monoclinic K₂CuScBr₆ (space group P2₁/c), spin-unpolarized / r2SCAN+rVV10 / calculated band gap: 1.8 eV
hexagonal LiMn₆Ge₄Si₂ (space group P6/mmm) / GGA-PBE / calculated band gap: 0.0 eV
trigonal Tl₂InBr₃ (space group P3̄m1) / DD-RSH-CAM with spin-orbit coupling / calculated band gap: 1.9 eV
orthorhombic Li₃AgS₂ (space group Ibam) / GGA-PBE / calculated band gap: 2.3 eV
cubic Fe₃GeH (space group Pm3̄m) / r²SCAN / density: 7.79 g/cm³ / energy above competing phases: 63 meV/atom / cohesive energy: 4.04 eV/atom / states at Fermi level: 0.48 per eV per atom
tetragonal CuMn₂InTe₄ (space group I4̄2m) / r²SCAN / density: 5.39 g/cm³ / cohesive energy: 3.20 eV/atom
tetragonal RbTlBr₄ (space group I4₁/a) / r2SCAN+rVV10 / shear modulus: 5 GPa / Young's modulus: 12 GPa
cubic KCaSb (space group F4̄3m) / r2SCANh / energy of formation: -0.9 eV/atom
rhombohedral GdMnAu₂ (space group R3̄m) / r²SCAN / energy of formation: -0.6 eV/atom
trigonal LiBa₃CoVO₈ (space group P3m1) / r²SCAN / net moment: 0.0 μB/atom
rhombohedral KPbP (space group R3m) / r2SCAN+rVV10 / density: 4.99 g/cm³ / cohesive energy: 2.91 eV/atom
cubic Ta₄Ni₂C (space group Fd3̄m) / r²SCAN / net moment: 0.0 μB/atom
monoclinic FeVO₃(OH) (space group Cc) / r2SCAN+U / largest atomic moment: 3.91 μB / magnetisation: 0.00 T / lead of parallel spins over the best other order: -87.4 meV per magnetic atom
α-UO₃ (space group P3̄m1) / r2SCAN+U / density: 9.26 g/cm³; vs measured: density = 8.34 g/cm³ (UO3(I), hexagonal, calculated from X-ray cell, X-ray diffraction)
Ca2As (space group I4/mmm) / r²SCAN / density: 3.14 g/cm³ / energy above competing phases: 46 meV/atom / cohesive energy: 3.47 eV/atom
hexagonal Hf₃Ta₂Ge₃C (space group P6₃/mcm), compare: mixture / BEEF-vdW / formation energy in BEEF-vdW: -0.683 eV per atom / spread of the formation energy over BEEF-vdW's ensemble: 0.144 eV per atom / spread of the energy above the mixture of its competing phases: 19 meV per atom / share of the ensemble in which it lies below the mixture of its competing phases: 100 %
orthorhombic GdIr₄Zn (space group Cmmm) / r²SCAN / largest atomic moment: 7.02 μB / magnetisation: 0.74 T / size of the spin polarisation at Fermi level: 18 % / lead of parallel spins over the best other order: 2 meV per magnetic atom
Mg2BeN2 (space group Ibam) / HSE06 / calculated least direct gap: 4.52 eV / density: 3.13 g/cm³ / energy above competing phases: 160 meV/atom
orthorhombic ZrTiSi (space group Pnma) / r²SCAN / volume: 18 Å³/atom
orthorhombic Ba(OH)₂ (space group Imm2) / r2SCAN+rVV10 / density: 4.22 g/cm³ / energy above competing phases: 136 meV/atom / cohesive energy: 4.37 eV/atom; vs measured: Ba(OH)2 (phase not stated): density = 4.5 g/cm³ (powder, relative density)
α-CoV2O6 (space group C2/m) / r²SCAN (remark: the magnetic order is undecided) / largest atomic moment: 2.48 μB / magnetisation: 0.00 T / lead of parallel spins over the best other order: 0.0 meV per magnetic atom; vs measured: ordered moment = 4.77 μB (for Co, including a large orbital part, at 4 K, by neutron diffraction, on a powder), saturation moment per atom = 0.5 μB (powder, in a saturating field, 2 K, SQUID-VSM)
monoclinic K₂Ti₂O₅ (space group C2/m) / HSE06 / calculated least direct gap: 5.06 eV
Tl2SrO4 (space group Fd-3m) / r2SCAN+rVV10 / density: 8.08 g/cm³ / energy above competing phases: 76 meV/atom / cohesive energy: 4.06 eV/atom
orthorhombic NpO₂(CO₃) (space group Imm2) / r2SCAN+rVV10 / calculated band gap: 1.0 eV
hexagonal LiZr₅Sb₃ (space group P6₃/mcm) / GGA-PBE / net moment: 0.0 μB/atom
tetragonal TlLaF₄ (space group I4₁/amd) / HSE06 / calculated least direct gap: 5.72 eV
tetragonal Hf₂Ir₅Pd (space group P4/mmm) / r²SCAN / volume: 15 Å³/atom
trigonal BaV₃S₆Cl₂ (space group P321) / r2SCAN+rVV10 (remark: the magnetic order is undecided) / net moment: 0.2 μB/atom
EuIrSi2 (space group Cmcm) / r²SCAN / volume: 19 Å³/atom
rhombohedral BaSn(BO₃)₂ (space group R3̄) / GGA-PBE / net moment: 0.0 μB/atom
trigonal Sr₃NiNb₂O₉ (space group P3̄m1) / r2SCAN+U / net moment: 0.0 μB/atom
NiBi2 (space group Pmma) / r2SCAN+rVV10 / energy of formation: 0.1 eV/atom